First-principles data

DFT-r2SCAN predicts that NbTaRb2O6 (space group Pmm2) (pressure: 5 GPa) has a length of lattice vector a of 3.992 Å, a cell length b of 5.702 Å, a length of lattice vector c of 5.713 Å, a ρ of 6.904 g/cc, a mean distance to the closest neighbouring atom of 2.103 Å and a minimum distance from Nb to its nearest neighbors of 1.904 Å. DFT-PBE gives FePtPdNi (space group Pmmm) (-2% uniaxial strain along [001]) a length of lattice vector a of 3.713 Å, a cell length b of 3.873 Å, a length of lattice vector c of 3.788 Å, a ρ of 12.68 g/cc, a mean distance to the closest neighbouring atom of 2.652 Å and a minimum distance from Pd to its nearest neighbors of 2.652 Å. DFT-PBE predicts that Zn2NaKF6 (space group Fm-3m) has a length of lattice vector a of 8.177 Å, a ρ of 3.728 g/cc, a mean distance to the closest neighbouring atom of 2.214 Å, a minimum distance from K to its nearest neighbors of 2.891 Å and a d_max from K to its first coordination shell of 2.891 Å. DFT-r2SCAN gives Ta2Nb3C2N3 (space group Amm2) a length of lattice vector a of 2.867 Å, a cell length b of 2.996 Å, a length of lattice vector c of 25.84 Å, a ρ of 10.57 g/cc, a mean distance to the closest neighbouring atom of 2.237 Å and a minimum distance from N to its nearest neighbors of 2.217 Å. DFT-PBE gives Ga2Pt2ZrSr (space group Imm2) (pressure: 0.5 GPa) a length of lattice vector a of 4.121 Å, a cell length b of 8.286 Å, a length of lattice vector c of 7.251 Å, a ρ of 9.503 g/cc, a mean distance to the closest neighbouring atom of 2.703 Å and a mean Zr-site bond distance (CN = 8) of 2.873 Å. DFT-PBE gives Li4SrSe2Br2 (space group P4/mmm) (-1.5% uniaxial strain along [110]) a length of lattice vector a of 4.528 Å, a length of lattice vector c of 11.37 Å, a ρ of 3.087 g/cc, a mean distance to the closest neighbouring atom of 2.635 Å, a minimum distance from Br to its nearest neighbors of 2.863 Å and a d_max from Br to its first coordination shell of 3.230 Å. When Sb (trigonal, R-3m) at ambient pressure is measured, a = 4.307, c = 11.273 Å and the density is 6.691 g/cm³ (single crystal, 298 K). DFT-PBEsol gives rhombohedral Sb (space group R-3m) (at 2 GPa) a length of lattice vector a of 4.289 Å, a length of lattice vector c of 10.81 Å, a ρ of 7.044 g/cc, a mean distance to the closest neighbouring atom of 2.917 Å, a minimum distance from Sb to its nearest neighbors of 2.917 Å and a d_max from Sb to its first coordination shell of 2.917 Å. DFT-PBE gives Hf2N2S (space group P-3m1) a length of lattice vector a of 3.588 Å, a length of lattice vector c of 6.426 Å, a ρ of 9.668 g/cc and a mean distance to the closest neighbouring atom of 2.257 Å. DFT-PBEsol predicts that chalcopyrite BeGeP2 has a length of lattice vector a of 5.174 Å, a length of lattice vector c of 10.39 Å, a ρ of 3.428 g/cc, a mean distance to the closest neighbouring atom of 2.204 Å, a minimum distance from Ge to its nearest neighbors of 2.333 Å and a d_max from Ge to its first coordination shell of 2.333 Å. In experiments on unstrained WO2 (monoclinic, P21/c), the density is 10.8 g/cm³ (298 K). DFT-PBEsol gives rutile WO2 (space group P42/mnm) (+1.6% biaxial strain in the (001) plane) a length of lattice vector a of 5.044 Å, a length of lattice vector c of 2.655 Å, a ρ of 10.61 g/cc, a mean distance to the closest neighbouring atom of 1.995 Å, a minimum distance from O to its nearest neighbors of 1.995 Å and a d_max from O to its first coordination shell of 2.057 Å. DFT-r2SCAN gives Mg2Cu (space group P6222) a length of lattice vector a of 5.220 Å, a length of lattice vector c of 13.48 Å, a ρ of 3.512 g/cc, a mean distance to the closest neighbouring atom of 2.675 Å, a minimum distance from Cu to its nearest neighbors of 2.610 Å and a d_max from Cu to its first coordination shell of 2.710 Å. DFT-PBE gives a two-dimensional structure of MnGa2S4 (manganese thiogallate) a length of lattice vector a of 3.732 Å, a mean distance to the closest neighbouring atom of 2.349 Å, a thickness excluding van der Waals radii of 9.200 Å, a minimum distance from Mn to its nearest neighbors of 2.316 Å and a d_max from Mn to its first coordination shell of 2.425 Å. Experiment gives ZrTiO4 (orthorhombic, Pbcn) a density of 5.15 g/cm³ (theoretical density from unit cell). DFT-PBEsol predicts that ZrTiO4 (space group I-4m2) has a length of lattice vector a of 3.887 Å, a length of lattice vector c of 10.15 Å, a ρ of 4.400 g/cc, a mean distance to the closest neighbouring atom of 1.980 Å, a minimum distance from Ti to its nearest neighbors of 1.966 Å and a d_max from Ti to its first coordination shell of 1.978 Å. Experimentally, CdAu4K2S4 (Ibam) has a = 6.973, b = 10.568, c = 14.69 Å (diffraction, on the paper's own axes). DFT-PBE predicts that CdAu4K2S4 (space group Ibam) (+0.5% isotropic strain within the (010) plane) has a length of lattice vector a of 7.123 Å, a cell length b of 10.82 Å, a length of lattice vector c of 14.91 Å, a ρ of 6.397 g/cc, a mean distance to the closest neighbouring atom of 2.537 Å and a minimum distance from S to its nearest neighbors of 2.327 Å. As measured, unstrained Cd2Os2O7 (pyrochlore, Fd-3m) has a = 10.165 Å (single crystal, 295 K, single-crystal X-ray diffraction). DFT-PBEsol gives pyrochlore cadmium osmate (uniaxial strain ∥ [111]: -3%) a length of lattice vector a of 10.15 Å, a ρ of 9.132 g/cc, a mean distance to the closest neighbouring atom of 1.992 Å, a minimum distance from Cd to its nearest neighbors of 2.163 Å, a d_max from Cd to its first coordination shell of 2.208 Å and a mean transverse strain ε_trans of 0.876 %. Measurements on TiB2 (P6/mmm) find a = 3.028, c = 3.228 Å and a density of 4.48 g/cm³ (bulk ceramic). DFT-PBE gives AlB2-type titanium diboride a length of lattice vector a of 3.033 Å, a length of lattice vector c of 3.224 Å, a ρ of 4.492 g/cc, a mean distance to the closest neighbouring atom of 1.961 Å, a minimum distance from Ti to its nearest neighbors of 2.380 Å and a d_max from Ti to its first coordination shell of 2.380 Å.